Formula & Symmetry & Case & Functional & Remark & Result & measured \\
\hline
wurtzite GaN & - & ε_[1-100] = -1%, uniaxial & PBE0@PBE & - & theoretical band gap 3.85 eV & unstrained GaN (2H, P63mc): band gap = 3.39 eV (direct) \\
TaVMoO8 & Cm & - & r²SCAN+rVV10 & - & hole mass (harmonic mean over directions) 2.285 m_e & - \\
CdZnSnO4 & Pmma & - & SevenNet-l3i5 (machine-learned potential) & - & bulk modulus 134 GPa & - \\
TiTaN2 & P4/mmm & (001) in-plane biaxial strain of +2% & DFT (PBEsol) & - & lattice constant a 3.108 Å; lattice constant c 4.259 Å; density 10.37 g/cm³; mean distance to the nearest neighbour 2.129 Å; shortest distance from Ta to its first shell of neighbours 2.129 Å; longest distance from Ta to its first shell of neighbours 2.198 Å & - \\
PtCu2 & P-3m1 & - & DFT (PBEsol) & - & resistivity times mean free path, ρλ (in the basal plane) 7.143 10⁻¹⁶ Ω m²; resistivity times mean free path, ρλ (along c) 10.79 10⁻¹⁶ Ω m² & - \\
CdZnTe2 & Cm & (001) in-plane biaxial strain of -1.5% & HSE06@PBE & - & theoretical band gap 1.64 eV & - \\
AlN & P63/mmc & - & r2SCAN meta-GGA & doubtful: it includes the strain energy of another functional's geometry & energy relative to the rocksalt structure 178.1 meV/atom & - \\
Hf3SnS8 & P-3m1 & under biaxial strain of +3% in the (0001) plane, other dimensions fixed & PBE+D3(BJ) & - & electron effective mass 0.62 m_e & - \\
SiC7 & P-43m & (001) in-plane biaxial strain of +1% & DFT (PBE) & - & volume 7.0 Å³/atom & - \\
calcite-type AlBO3 & R-3c & - & DFT (PBE) & without LO-TO splitting & highest zone-center phonon 1223 cm-1 & - \\
Pb5Bi & R32 & - & SCAN & - & density of states within about 0.2 eV of the Fermi level 0.473 states/eV per atom & - \\
NbMoS4 & - & 2D slab, biaxially strained in plane by -2% & DFT-LDA & - & density of states within about 0.2 eV of the Fermi level 0.578 states/eV per atom; energy relative to the unstrained cell 13.35 meV/atom; mean in-plane stress, positive in tension -3.251 N/m & - \\
CdHgZn2S4 & P3m1 & P3m1 ordering, 10% unlike pairs & DFT (PBEsol) & - & theoretical band gap 0.33 eV & - \\
BiScO3 & P4mm & - & HSE06 hybrid DFT & - & theoretical smallest direct gap 3.579 eV & - \\
WReS4 & - & 2D slab & DFT-LDA & - & density of states within about 0.2 eV of the Fermi level 0.538 states/eV per atom & - \\
GeBi2Se2Te2 & - & 2D slab & rVV10 & doubtful & electron affinity 5.78 eV & - \\
AuAgTe4 & P2/c & -4.5% biaxial strain in the (100) plane, other dimensions held & PBE+D3(BJ) & - & mean in-plane stress, positive in tension -3.593 GPa & - \\
YScInN3 & Imm2 & - & r2SCAN meta-GGA & - & energy relative to the C2/m order with 57% unlike pairs 0.051 meV/atom & - \\
In2Al2N3Sb & P3m1 & (0001) in-plane biaxial strain of -1% & optB88-vdW & - & density of states within about 0.2 eV of the Fermi level 0.134 states/eV per atom & - \\
AgCuAl & P3m1 & - & DFT (PBEsol) & - & lattice constant a 2.808 Å; lattice constant c 6.387 Å; density 7.554 g/cm³; mean distance to the nearest neighbour 2.598 Å & - \\
PbSiP2 & R3m & P = 2 GPa & r2SCAN meta-GGA & - & theoretical band gap 0.21 eV & - \\
CsCl-type InLa & Pm-3m & - & DFT (PBEsol) & - & volume 29.6 Å³/atom & - \\
3R-WS2 & R3m & - & DFT-LDA & - & formation energy -1.03 eV/atom & WS2 (P63/mmc): formation enthalpy = -259.41 kJ/mol (298 K) \\
SnGe & P63/mmc & at 4 GPa & r2SCAN meta-GGA & - & density of states within about 0.2 eV of the Fermi level 0.502 states/eV per atom; enthalpy relative to the I-4m2 structure 45.68 meV/atom & - \\
half-Heusler CaAuBi & - & - & PET-MAD-S 1.6 (machine-learned potential) & - & lowest optical phonon at the zone centre (negative if imaginary) 87.56 cm⁻¹ & - \\
MgCd2ZnS4 & Pm & - & r²SCAN+D4 & - & static dielectric constant 8.0 & - \\
InGa2P3 & P3m1 & keeping the InGa2As3 lattice & PET-OMAD-S (machine-learned potential) & - & shear modulus (Hill average) 34.64 GPa; Young's modulus (Hill average) 81.62 GPa; elastic constant C11 92.25 GPa; elastic constant C12 19.43 GPa; elastic constant C13 13.26 GPa; elastic constant C33 104.1 GPa & - \\
BaCdOS & Cmcm & - & r²SCAN+D3(BJ)-ATM & - & mean electronic relative permittivity 4.971; long-wavelength refractive index (mean over directions) 2.230 & - \\
tetragonal LiInO2 & - & (001) in-plane biaxial strain of +2.4% & HSE06@PBE & - & theoretical band gap 3.36 eV & unstrained LiInO2 (tetragonal, I41/amd): band gap = 4.0 eV (powder, UV-vis diffuse reflectance) \\
ZrVN2 & P-6m2 & - & TPSS & doubtful & mean Fermi velocity 2.971 10⁵ m/s & - \\
ScInGa2O6 & R3 & - & DFT-LDA & - & theoretical band gap 2.69 eV & - \\
TiTa & Cmmm & +3% biaxial strain in the (001) plane & SevenNet-0 (machine-learned potential) & - & lowest optical phonon at the zone centre (negative if imaginary) 63.19 cm⁻¹ & - \\